First-principles data

Crystal  Symmetry  Case  measured  Method  Remark  Computed energy band gap [eV]
B8 magnesium telluride  -  -1% uniaxial strain along [1-100]  unstrained MgTe (F-43m): band gap = 3.6 eV  HSE06  -  1.49
Hg3SSe2  P3m1  -2% uniaxial strain along [0001]  -  CAM-B3LYP  -  2.28
Mg4CdHgS6  P1  on the lattice of Mg4CdHgSe6  -  GW (G₀W₀@r2SCAN)  -  3.04
BiLa2Te  Cmme, no. 67  +0.75% biaxial strain in the (001) plane  -  r2SCAN  -  0.00
silver gallium telluride  F-43m, no. 216  -  AgGaTe2 (chalcopyrite, I-42d): band gap = 1.32 eV (298 K, direct)  HSE06  -  0.00
Al4Cu3Co  P4/mmm, no. 123  -  -  N12  -  0.00
Ga4AlNSb4  R3m, no. 160  -  -  HSE06  -  0.00
tungsten diboride  R-3m, no. 166  -  WB2 (P63/mmc): band gap = 0 eV (metallic, no gap)  HSE12s  -  0.00
ZnCdCs4Ge2  C2/m, no. 12  on the lattice of Cs4CdZnPb2  -  revM06  -  1.29
C28H22O2S4  P21/c, no. 14  at 1.5 GPa  -  r2SCAN+rVV10  doubtful: the cell isn't fully relaxed  1.11
AlInSe2  R-3m, no. 166  -  -  MS2  -  0.00
WO3  R-3c  -  WO3 (P21/c): band gap = 2.72 eV  DD-r2SCANH  -  2.06
SnGe4SiN8  Pm, no. 6  +1.8% shear strain between [100] and [010]  -  r2SCAN  -  2.38
orthorhombic bismuth(III) selenide  -  -1.5% uniaxial strain along [010]  unstrained Bi2Se3 (trigonal layered, R-3m): band gap = 0.2 eV (optical measurement)  r2SCAN0  -  2.38
C7H6N4S  P-1, no. 2  at 1.5 GPa  -  r2SCAN+D3(BJ)  -  2.04
HfGeN2O  Cc, no. 9  -1.5% biaxial strain in the (001) plane, other dimensions held  -  ωB97X  -  9.39